## α-cristobalite germanium dioxide, biaxially strained by +2.4% in the (100) plane
HSE06 results
average volume per atom: 16.3 Å3/atom
expt.: unstrained GeO2 (P42/mnm): volume 9.23 Å³/atom (diffraction)

## BaBr6LaNa (P3)
PBEsol results
average volume per atom: 29.6 Å3/atom

## Al2O7W2 (C2/m), at a pressure of 5 GPa
r2SCAN+SOC results
average volume per atom: 10.8 Å3/atom

## AlGd3P3 (Cmce)
PBE+U results
average volume per atom: 22.3 Å3/atom

## BrCl14P3 (I4/m), -1% [110] uniaxial strain
HSE06 results
average volume per atom: 28.4 Å3/atom

## Ti6Si2BC (C2/m), +1% biaxial strain in the (001) plane
MACE-MPA-0 (machine-learned potential) results
average volume per atom: 13.9 Å3/atom

## P6PtSr (C2/m)
PET-OMat-S (machine-learned potential) results
average volume per atom: 22.4 Å3/atom

## Na2Li4UO6 (P-3m1)
PBEsol+U+D3(BJ) results
average volume per atom: 12.5 Å3/atom

## Al2As5In4N (P3m1), biaxially strained by -1% in the (0001) plane
PBEsol results
average volume per atom: 23.7 Å3/atom

## GaNi6Zr (P4/mmm)
HSE06 results
average volume per atom: 11.9 Å3/atom

## Ba2O6ScSn (Fm-3m)
r²SCAN results
average volume per atom: 14.4 Å3/atom

## La2Li2HfZrPt4 (C222)
HSEsol+SOC results
average volume per atom: 20.3 Å3/atom

## Cu6MoO8 (Pm-3), -2.4% [110] uniaxial strain
SevenNet-0 (machine-learned potential) results
average volume per atom: 11.3 Å3/atom

## Br2Cl4CsIrRb (I-4m2), biaxially strained by +2.4% in the (001) plane
PBEsol results
average volume per atom: 29.5 Å3/atom

## TaW2S6 (Cm), +1.6% uniaxial strain along [010]
r2SCAN+D3(BJ) results
average volume per atom: 18.5 Å3/atom

## rock salt niobium carbide (Fm-3m), biaxially strained by +1.6% in the (110) plane
MS-PBEl results
average volume per atom: 11.4 Å3/atom
expt.: unstrained NbC (Fm-3m): volume 11.16 Å³/atom (diffraction)

## HfTi3TlZr3 (P3m1)
PET-OMAD-S (machine-learned potential) results
average volume per atom: 20.0 Å3/atom

## C2Mo3 (Cmcm)
HISS results
average volume per atom: 10.9 Å3/atom

## AgCu7 (P-6m2), at a pressure of 3 GPa
PBEsol results
average volume per atom: 13.0 Å3/atom

## BaRhSi (P213), biaxially strained by -2% in the (110) plane
PBEsol results
average volume per atom: 23.3 Å3/atom

## ordered CdS0.75Te0.25 (Pm)
PET-OMat-S (machine-learned potential) results
average volume per atom: 28.5 Å3/atom

## MgY2SnO6 (P-6m2)
r²SCAN results
average volume per atom: 13.4 Å3/atom

## ordered InP0.8As0.2 (R-3m)
GFN1-xTB (tight binding) results
average volume per atom: 19.9 Å3/atom

## PbPd7 (Fm-3m), at a pressure of 8 GPa
r2SCAN+SOC results
average volume per atom: 15.2 Å3/atom

## L12 Fe3Pt (Pm-3m), biaxially strained by -0.5% in the (111) plane
PBEsol results
average volume per atom: 12.4 Å3/atom
expt.: unstrained Fe3Pt (Pm-3m): volume 14.49 Å³/atom (diffraction)

## MoS2 (P42/mnm)
SCAN results
average volume per atom: 18.4 Å3/atom
expt.: MoS2 (R3m): volume 17.68 Å³/atom (diffraction)

## BaP10Si7 (P1), biaxially strained by +0.8% in the (001) plane
PBEsol results
average volume per atom: 20.3 Å3/atom

## AlAs2Ga4Sb3 (Imm2), biaxially strained by -2% in the (100) plane
PBEsol results
average volume per atom: 25.5 Å3/atom

## BaGe7P12 (R-3), -1% biaxial strain in the (0001) plane
PBEsol results
average volume per atom: 20.9 Å3/atom

## AlCr2Mn3 (P4/mmm)
PET-OMat-S (machine-learned potential) results
average volume per atom: 11.5 Å3/atom

## CaSe3Si (Pm-3m)
MACE-MPA-0 (machine-learned potential) results
average volume per atom: 23.9 Å3/atom

## Fe2Ni7 (P-62m), biaxially strained by -1.2% in the (10-10) plane
EAM (force field) results
average volume per atom: 10.8 Å3/atom